Formula & Space group & Case & Method & Remark & Computed bandgap energy [eV] & experimental value \\
\hline
orthorhombic Ga2AlSb3(110) surface & C222_1, orthorhombic & t_film = 11.6 Å & HSE06@PBE & - & 0.86 & - \\
tetragonal CeCo2Si2 & I4/mmm, tetragonal & - & DFT (PBE) & - & 0.00 & band gap = 0 eV (a metal, no gap) \\
TiNbO4 & - & (100) film, thickness ≈ 10 Å, indexed as {110} in the underlying tetragonal cell, Se substituted for the outermost O & DFT (r2SCAN) & - & 0.00 & - \\
tetragonal GeSi5 & I-4m2, tetragonal & - & HSE06@PBE & - & 1.07 & - \\
inverse Heusler Mn2RuSi & F-43m, cubic & - & DFT (LDA) & doubtful & 0.00 & - \\
TiNbInC & P-6m2 & (11-20) surface, 7.9 Å film & DFT (PBEsol) & - & 0.00 & - \\
Ni3Bi4 & C2/m & (001) surface, 11.1 Å film & DFT (LDA) & - & 0.00 & - \\
monoclinic Cd2Zn6S6TeSe & Pm, monoclinic & - & HSE06@PBE & - & 1.50 & - \\
tetragonal Ga2AlNAs2 & I-4m2, tetragonal & - & MS2 & doubtful: the gap is so narrow that the bands may be crossed or inverted & 0.14 & - \\
AlInGa2SbAs3 & Pm & - & hybrid DFT (HSE06) & - & 1.13 & - \\
tetragonal Sc2CN & P4/mmm, tetragonal & - & hybrid DFT (HSE06) & - & 0.00 & - \\
orthorhombic YCu2(100) surface & Imma, orthorhombic & t_film = 4.2 Å & DFT (PBEsol) & - & 0.00 & bulk YCu2 (Imma): band gap = 0 eV (a metal, no gap) \\
Pd(111) surface & - & t_film = 13.4 Å & DFT (PBE) & - & 0.00 & bulk Pd (Fm-3m): band gap = 0 eV (a metal, no gap) \\
3R-WS2 & R3m & sheet, 1 layer & vdW-DF & - & 1.63 & WS2 (R3m): optical gap = 2.02 eV (film, 1 layer, photoluminescence band centre) \\
BiScSTe2 & R3m & sheet, 2 layers & hybrid DFT (HSE06) & - & 0.33 & - \\
TiAu4 & I4/m & (110) surface, 13.6 Å film & DFT (r2SCAN) & - & 0.00 & - \\